DFT (r2SCAN) predicts that alpha′-FeCo has a V/N of 11.4 Å³/atom. Experiment gives it a volume of 11.66 Å³/atom (diffraction). GW (G0W0@r2SCAN) gives SrLi2Te2 (P-3m1) a theoretical band gap of 3.87 eV. DFT (r2SCAN) gives YIn2Sc2N5 (R-3m) a theoretical minimum vertical band gap of 1.573 eV. MACE-MPA-0 (machine-learned potential) gives Al4Mo (R-3m) a V/N of 16.0 Å³/atom. DFT (PBEsol) predicts that Ru3TaGe2 (P4/mmm) (+1.6% uniaxial strain along [001]) (remark: without LO-TO splitting) has a highest-frequency Γ mode without LO–TO splitting of 253 1/cm. HISS gives TaK2FrO4 (I-42m) a theoretical minimum vertical band gap of 5.782 eV, a directional harmonic mean hole mass ⟨1/m_h*⟩⁻¹ of 2.446 m₀, a Hill shear modulus of 11.39 GPa, a VRH-averaged elastic modulus E of 30.53 GPa, a C11 of 68.05 GPa and a C12 of 18.29 GPa. DFT (PBEsol) predicts that CuSc3O6 (P-1) (+1.5% biaxial strain in the (010) plane) has a lowest q = 0 optical phonon frequency ν_opt (minus sign if imaginary) of 149.4 1/cm. DFT (r2SCAN) predicts that CuLaP (P63/mmc) has a ħω_p (directional average) of 3.240 eV, a Drude plasma frequency for light polarized in the basal plane of 3.571 eV, a Drude plasma frequency for light polarized along c of 2.446 eV, a direction-averaged ρλ of 16.36 10⁻¹⁶ Ω m², a ρ_0λ within the basal plane of 14.26 10⁻¹⁶ Ω m² and a ρλ figure of merit for c-axis transport of 23.20 10⁻¹⁶ Ω m². DFT (r2SCAN) predicts that eta-Sn4Au (Ccce) (+1.6% uniaxial strain along [001]) has a near-Fermi-level density of states (DOS, window half-width ≈ 0.2 eV) of 0.410 states/eV per atom, an elastic strain energy of 1.636 meV per atom and a uniaxial stress σ (positive in tension) of 1.170 GPa. PET-OMat-S (machine-learned potential) predicts that Si3GeSn2 (I-4m2) (+1% biaxial strain in the (001) plane) has an elastic strain energy of 1.606 meV per atom and an average in-plane stress (tensile positive) of 0.987 GPa. hybrid DFT (HSE06) gives Mg2SiO4 (P-3m1) a theoretical minimum vertical band gap of 6.684 eV. Experimentally, Mg2SiO4 (forsterite, Pnma) has a band gap of 8.7 eV (300 K, normal-incidence specular reflectance). DFT (r2SCAN) predicts that CuBa2O2F2 (I4/mmm) (+1.8% shear strain between [110] and [001]) has an average distance from each atom to its closest neighbor of 2.384 Å, a shortest F–neighbor distance in the first coordination shell of 2.708 Å and a longest F bond length in the first coordination shell of 2.906 Å.